Task: estimate the optB88-vdW result for Cr5B3 [I4/mcm].
Answer: spin magnetic moment of Cr 0.00 μ_B

When Cl2Cr (Pnnm) is measured, the ordered moment is 3.68 μB (for Cr, 4.2 K).
Q: What does LDA give for Cl2Cr [Pnnm]?
A: The spin magnetic moment of Cr is 3.11 μ_B.

When B2Cr (P6/mmm) is measured, the ordered moment is 0.5 μB (hexagonal C32 (AlB2-type), single crystal, for Cr, neutron scattering).
Task: estimate the rVV10 result for AlB2-type B2Cr [P6/mmm].
Answer: spin magnetic moment of Cr 1.10 μ_B

Task: estimate the LAK result for rutile CrO2 [P42/mnm].
Answer: spin magnetic moment of Cr 1.91 μ_B